Experimentally, S2Sn (P-3m1) has a band gap of 2.3 eV (hexagonal). HSE06@PBE gives 1T-S₂Sn a theoretical band gap of 2.03 eV.
When GaAs0.5Sb0.5 (alloy, F-43m) is measured, the band gap is 0.81 eV. WC gives CuAu-I-type AsGa₂Sb a theoretical band gap of 0.00 eV.
DFT (r2SCAN) gives CoNiSi₂ [P4/mmm] a theoretical band gap of 0.00 eV.
Experimentally, unstrained CdTe (F-43m) has a band gap of 1.45 eV (bulk). PBE0 predicts that zinc-blende CdTe [F4̄3m] (uniaxial strain ∥ [111]: -3%) has a theoretical band gap of 2.04 eV.
Experimentally, CaSe (Fm-3m) at ambient pressure has a band gap of 3.85 eV. hybrid DFT (HSE06) gives rock-salt CaSe [Fm-3m] (at 3 GPa) a theoretical band gap of 2.86 eV.
As measured, unstrained Mg3Sb2 (hexagonal, P-3m1) has a band gap of 0.82 eV. WC gives Mg3Sb2 [P-3m1] (-1.5% uniaxial strain along [11-20]) (remark: doubtful: the gap is so narrow that the bands may be crossed or inverted) a theoretical band gap of 0.14 eV.
r²SCAN+rVV10 predicts that Al₂NP [P4̄m2] has a theoretical band gap of 0.00 eV.
As measured, GeTe (R3m) has a band gap of 0.6 eV (distorted rock salt). DFT (r2SCAN) predicts that rhombohedral GeTe has a theoretical band gap of 0.58 eV.